Computed values

Formula	Space group	System	lab value	Theory	Result
orthorhombic La2CuSbS5	Ima2	P replacing Sb (P_Sb), on 1 of 4 sublattice sites	undoped La2CuSbS5 (Ima2): band gap 2.06 eV	r²SCAN+SOC	theoretical largest energy gap near the Fermi level 1.703 eV; theoretical E_LUMO − E_HOMO 1.703 eV
spinel Ni2GeO4	-	-	ordered moment 2.2 μB (cubic, for Ni, 4.2 K)	CAM-B3LYP	theoretical largest energy gap near the Fermi level 7.143 eV; theoretical E_LUMO − E_HOMO 7.143 eV; maximum spin magnetic moment on a single atom 1.739 μ_B